Calculations on W2SeTe3 [P-3m1] with rVV10 yield a bulk modulus of 43 GPa. Calculations on BAl3P2As2 [P3m1] with GFN1-xTB (tight binding) yield a bulk modulus of 82 GPa. Calculations on the tantalum titanium silicide TaTi3Si4 [Pmmm] (under an applied pressure of 3 GPa) with PBEsol yield a volume of 14.3 Å³/atom. With MACE-MPA-0 (machine-learned potential), we obtain for Si [Ia-3] a transverse speed of sound in a polycrystal of 4.441 km/s and an elastic Debye temperature of 552.9 K. In experiments on Si (Ia-3), the Debye temperature is 517 K (polycrystal, calorimetric, low-temperature heat capacity). In experiments on Si (Fd-3m), the transverse speed of sound is 5.4 km/s. With LDA, we obtain for gamma-titanium monoaluminide a bulk modulus of 128 GPa. Experimentally, TiAl (γ, P4/mmm) has a bulk modulus of 110 GPa (298 K). Calculations on Y2Sc3Al2InN8 [Pmm2] (+5.4% shear strain between [100] and [010]) with PBE yield a mean electron mass of 0.33 m_e. Calculations on Mn3S4 [Fd-3m] (+2.4% biaxial strain in the (111) plane) with MACE-MPA-0 (machine-learned potential) yield a volume of 17.8 Å³/atom. With r²SCAN, we obtain for β-HGaO2 a volume of 7.9 Å³/atom. In the lab, HGaO2 (Pnma) shows a volume of 8.21 Å³/atom (303 K, diffraction). With r²SCAN+rVV10, we obtain for the tungsten gallium nitride W3GaN [Pm-3m] a density of states within about 0.2 eV of the Fermi level of 0.480 states/eV per atom. With HSE06, we obtain for Mg5Hg2SeTe6 [Imm2] a calculated band gap of 1.95 eV. Calculations on the zirconium titanium sulfide ZrTiS4 [P-3m1] (under biaxial strain of +3% in the (0001) plane, other dimensions fixed) with SevenNet-0+D3(BJ) (machine-learned potential) (remark: without LO-TO splitting) yield a top optical phonon of 326 cm-1. Calculations on thorium orthogermanate [I41/a] (+1.5% equibiaxial strain in (001)) with r²SCAN+D3(BJ) yield a static permittivity of 18.9. Calculations on intermetallic IrRuNiAl3 [P3m1] with MACE-MPA-0 (machine-learned potential) yield a lowest optical phonon at the zone centre (negative if imaginary) of 144.4 cm⁻¹. With PBE+D3(BJ), we obtain for MoSTe [P63mc] a bulk modulus of 59 GPa. Calculations on R-manganese(IV) oxide (-1.5% equibiaxial strain in (001)) with PBE yield a net moment of 0.00 μB/atom. Calculations on FeCo3 [Cmmm] (-1.2% biaxial strain in the (001) plane) with revTPSS yield a density of states within about 0.2 eV of the Fermi level of 0.889 states/eV per atom, a mean Fermi velocity of 3.343 10⁵ m/s, a spin polarisation near the Fermi level of -64.71 % and a largest spin moment on one atom of 2.484 μB.